DFT results

Crystal & Space group & Functional & Remark & Result & lab value \\
\hline
Ag4Ga2Al3 & P3m1 & r²SCAN & - & plasma frequency 7.28 eV; √⟨v_F²⟩ 10.7 ×10⁵ m/s; figure of merit ρ$_{0λ}$ 10.6 ×10⁻¹⁶ Ω m²; minimum unscreened plasma frequency 6.47 eV; maximum plasma frequency 7.65 eV; ρλ product along the best axis 9.69 ×10⁻¹⁶ Ω m² & - \\
Y$_3$TeBr$_7$ & Cm & r2SCAN+rVV10 & - & mean Bader basin volume V$_{Bader}$ of Y 15.1 Å3; mean Bader basin volume V$_{Bader}$ of Te 48.3 Å3; mean Bader basin volume V$_{Bader}$ of Br 40.4 Å3 & - \\
TbTe$_3$ & Cmcm & r2SCAN+rVV10 & - & E$_f$ -1.10 eV atom⁻¹ & formation enthalpy = -386.7 kJ/mol (powder, 298 K, EMF of concentration cells) \\
SrTb2Se4 & Pnma & HSE & 4f levels left out & theoretical energy band gap 2.12 eV & - \\
CePd3As2 & C2/m & r²SCAN & - & D(E$_F$) 0.47 per eV per atom & - \\
SrCu$_2$Se$_2$ & I4/mmm & r²SCAN & - & distance to the convex hull 87 meV per atom; E$_{coh}$ 3.89 eV atom⁻¹; mass density 6.15 g/cm³ & - \\
CaPdZn & P$\bar{6}$2m & r²SCAN & - & Re ε$_r$ at 633 nm wavelength -14; imaginary permittivity ε″ at 633 nm 10 & - \\
In$_6$WO$_{12}$ & R$\bar{3}$ & r²SCAN & - & average electron effective mass 0.28 mₑ & - \\
Y2Fe & I4/mmm & r2SCAN+rVV10 & - & reflectivity at 450 nm 44 %; reflectivity at 550 nm 53 %; reflectivity at 633 nm 54 %; reflectivity at 650 nm 54 % & - \\
ScNb$_2$Ga$_2$ & P4/mbm & r²SCAN & - & total magnetic moment per atom 0.16 μB/atom & - \\
Ni$_2$Pt$_3$Au & P4/mmm & r²SCAN & - & Ni-3d N(E$_F$) per eV per Ni atom 1.25; Pt-5d N(E$_F$) per eV per Pt atom 0.62; Au-5d N(E$_F$) per eV per Au atom 0.20 & - \\
AlH$_3$ & Pnnm & r²SCAN & - & cell volume per atom 9.5 Å³ per atom & volume = 9.52 Å³/atom (293 K, diffraction) \\
Tl$_3$SbS$_3$ & R3m & r2SCAN with spin–orbit coupling & - & r²SCAN bandgap including SOC 1.31 eV & band gap = 1.78 eV (optical spectroscopy) \\
HfNiB$_3$ & Cmcm & r²SCAN & - & plasma frequency 2.89 eV; √⟨v_F²⟩ 3.34 ×10⁵ m/s; figure of merit ρ$_{0λ}$ 21.7 ×10⁻¹⁶ Ω m²; minimum unscreened plasma frequency 2.39 eV; maximum plasma frequency 3.42 eV; ρλ product along the best axis 15.3 ×10⁻¹⁶ Ω m² & - \\
Zn2Sn3O8 & C2/m & r²SCAN & elastically unstable & elastic stiffness C11 165 GPa; elastic stiffness C12 62.1 GPa; elastic stiffness C13 95.3 GPa; elastic stiffness C22 318 GPa; elastic stiffness C23 106 GPa; elastic stiffness C33 279 GPa & - \\
CsCdPuSe3 & Cmcm & r2SCAN+rVV10 & - & d$_{NN}$(Cd–Se) 2.60 angstrom; d$_{NN}$(Pu–Se) 2.95 angstrom; d$_{NN}$(Cs–Se) 3.59 angstrom & - \\
Ba$_2$GaUO$_6$ & Fm$\bar{3}$m & r2SCAN+U & - & EFG V$_{zz}$ (Ba) 0.00 ×10²¹ V/m²; EFG V$_{zz}$ (Ga) 0.008 ×10²¹ V/m²; EFG asymmetry parameter η at the Ga site 0.00; magnitude of C$_Q$(Ga) 0.032 MHz; highest Ga NQR frequency 0.016 MHz; EFG V$_{zz}$ (O) 3.41 ×10²¹ V/m² & - \\
Ag$_5$BiSe$_4$ & C2/m & r²SCAN & elastically unstable & elastic stiffness C44 6.7 GPa; elastic stiffness C55 12.0 GPa; elastic stiffness C66 -2.4 GPa; elastic stiffness C15 -1.7 GPa; elastic stiffness C25 -4.6 GPa; elastic stiffness C35 -4.3 GPa & - \\
Zr$_2$Pt$_9$Au & P4/mmm & r²SCAN & - & average Bader charge of Zr 1.96 e; average Bader charge of Pt -0.43 e; average Bader charge of Au 0.00 e & - \\
LaAu$_2$InGe & P4/nmm & r²SCAN & - & EFG V$_{zz}$ (La) 5.19 ×10²¹ V/m²; EFG asymmetry parameter η at the La site 0.00; magnitude of C$_Q$(La) 25.9 MHz; highest La NQR frequency 5.54 MHz; EFG V$_{zz}$ (In) -5.63 ×10²¹ V/m²; EFG asymmetry parameter η at the In site 0.00 & - \\
VPd$_{12}$Zn$_3$ & P4/mmm & r²SCAN & - & highest spin moment in any atom-centred sphere 1.49 Bohr magnetons & - \\
NbNi$_{15}$Cu$_4$ & P4/mmm & r²SCAN & - & EFG V$_{zz}$ (Nb) -0.32 ×10²¹ V/m²; EFG asymmetry parameter η at the Nb site 0.00; magnitude of C$_Q$(Nb) 2.44 MHz; highest Nb NQR frequency 0.406 MHz & - \\
CdFeSnO4 & Imma & r2SCAN+U & - & density of states at the Fermi level with spin-orbit coupling 0.04 per eV per atom & - \\
SrTi4N6 & Cmcm & r2SCAN shifted to the HSE06 gap & - & theoretical optical absorption onset relative to E$_g$ 0.25 eV; direct-transition absorption onset at α = 10 × 10⁴ cm⁻¹ 1.59 eV; 589 nm absorption coefficient due to k-conserving transitions 11 per μm; ideal PCE at 0.5 μm absorber thickness (direct transitions only) 25.7 % & - \\